Compound & Space group & Case & Method & Remark & Result & expt. \\
\hline
α-KrF2 & I4/mmm & at 1 GPa & HSE06+D3 & - & calculated smallest direct gap 5.484 eV & - \\
CoCr8 & I4/mmm & +1.2% uniaxial strain along [100] & DFT (r2SCAN) & doubtful & energy relative to the unstrained cell 1.645 meV/atom; uniaxial stress, positive in tension 3.804 GPa & - \\
CdTe2Tl2 & P21/m & - & DFT (PBEsol) & - & density of states within about 0.2 eV of the Fermi level 0.030 states/eV per atom & - \\
InGaAl2BSb5 & Cm & - & mBJ & - & hole mass (harmonic mean over directions) 0.162 m_e & - \\
Nb2Pd & Fmmm & - & DFT (PBEsol) & - & formation energy -0.25 eV per atom & - \\
MgTe & Fm-3m & +1% uniaxial strain along [001] & TPSS & - & volume 26.7 Å³ per atom & unstrained MgTe (P63mc): volume = 32.42 Å³/atom (diffraction) \\
O2S & Aea2 & at 1 GPa & HSE06+D3 & - & volume 17.1 Å³ per atom & O2S (Aea2) at ambient pressure: volume = 18.45 Å³/atom (143 K, diffraction) \\
B19 PdTi & - & +0.5% uniaxial strain along [001] & SOGGA & - & volume 15.0 Å³ per atom & unstrained PdTi (Pm-3m): volume = 16.08 Å³/atom (diffraction) \\
CoGe2HfY & I-4m2 & - & DFT (LDA) & - & density of states within about 0.2 eV of the Fermi level 0.733 states/eV per atom; largest spin moment on one atom 0.000 μB & - \\
Fe2GeHf & Fm-3m & - & DFT (r2SCAN) & - & volume 13.0 Å³ per atom & - \\
Cr3Rh13 & Amm2 & - & DFT (PBEsol) & - & formation energy -0.05 eV per atom & - \\
PSiTi & P4/nmm & - & DFT (r2SCAN) & - & density 4.013 g/cm³; mean distance to the nearest neighbour 2.503 Å; lattice constant a 3.387 Å; lattice constant c 7.714 Å; mean distance from the Ti site to its 9 nearest neighbours 2.625 Å & - \\